Calculated properties

M'-YTaO<sub>4</sub> / HSE06 / calculated band gap: 5.63 eV [observed: band gap 5.1 eV (powder, absorption edge and luminescence excitation)]
PbSb<sub>2</sub>Te<sub>4</sub> (R-3m) / LDA (remark: doubtful: the gap is so narrow that the bands may be crossed or inverted) / calculated band gap: 0.12 eV
HfSiC<sub>2</sub> (R3m), (11-20) surface plane, 9.9 Å thick film / r2SCAN / calculated band gap: 1.00 eV
ordered CdSe<sub>0.5</sub>Te<sub>0.5</sub> (P3m1), (11-20) surface plane, 4.5 Å thick film / PBE / calculated band gap: 2.13 eV
L10 NiFe / PBEsol / calculated band gap: 0.00 eV
Si<sub>2</sub>GeO<sub>6</sub> (C222) / LDA / calculated band gap: 4.48 eV
Rb2KF3 (C2/c) / HSEsol / calculated band gap: 7.73 eV
K4ZnCd3O6 (P1) / PBE+D3(BJ) / calculated band gap: 0.81 eV
4H-SiC, (10-10) surface plane, hydrogen-terminated film, 5.3 Å thick / HSE06@PBE / calculated band gap: 4.21 eV [observed: bulk SiC (4H, P63mc): band gap 3.3 eV (indirect)]
matlockite-type BaFCl (P4/nmm), (100) surface, 8.7 Å film / PBE / calculated band gap: 5.12 eV
GaAs, (10-10)-oriented slab, about 10 Å thick, with nitrogen in place of the outermost arsenic / HSE06@PBE / calculated band gap: 0.48 eV
TaMo5 (P4/mmm) / TPSS / calculated band gap: 0.00 eV
Mg<sub>2</sub>AsI (R3m), (11-20) surface plane, 8.9 Å thick film / PW91 / calculated band gap: 1.34 eV
Mg<sub>6</sub>SiSnGe (Imm2) / HSE06 / calculated band gap: 0.49 eV
SrF<sub>2</sub>, (110)-oriented slab, about 8 Å thick, with barium in place of the outermost strontium / HSE06@PBE / calculated band gap: 7.20 eV
CuGaS<sub>2</sub> (Pmn2<sub>1</sub>) / PBE+D3 / calculated band gap: 0.00 eV [observed: CuGaS2 (chalcopyrite, I-42d): band gap 2.4 eV (direct)]
Sb<sub>2</sub>STe<sub>2</sub> (R3m) / PBE0@PBE / calculated band gap: 1.08 eV
TiNbO<sub>4</sub> (I-4m2), (100) surface plane, 3.9 Å thick film / HSE03 / calculated band gap: 0.00 eV
SnPb<sub>3</sub> (P3m1) / LAK / calculated band gap: 0.00 eV
GaAlO<sub>3</sub> (R3c) / HSE06@PBE / calculated band gap: 6.00 eV [observed: GaAlO3 (alloy, R-3c): band gap 6.45 eV (film, XPS energy-loss onset)]
diamond-cubic Ge / LAK / calculated band gap: 0.18 eV
Al<sub>3</sub>FeCo<sub>2</sub>Ni<sub>2</sub> (I4mm) / revPBE / calculated band gap: 0.00 eV
Al<sub>5</sub>In<sub>3</sub>N<sub>4</sub>P<sub>4</sub> (Cm) / r2SCAN (remark: doubtful: the gap is so narrow that the bands may be crossed or inverted) / calculated band gap: 0.10 eV
CdHgSSe (P3m1) / r2SCAN / calculated band gap: 0.25 eV